{"compound": "NaGaGeO4", "space_group": "No. 82", "method": "derived from the study of a defect (r²SCAN, against HSE06's band edges), and from the study of self-trapping (r²SCAN, with the carrier's self-interaction removed)", "cost of replacing a hole by a proton [eV]": -1.40}
{"compound": "CuGaSiSe4", "space_group": "No. 82", "method": "HSE", "volume [Å³/atom]": 23.6}
{"compound": "TlMo3Te3", "space_group": "P63/m", "method": "r²SCAN+rVV10", "volume [Å³/atom]": 25.8, "measured": "volume 25.20 Å³/atom (diffraction)"}
{"compound": "ZrNb7In20", "space_group": "No. 38", "method": "r²SCAN", "adsorption energy of H by r2SCAN [eV]": -0.30}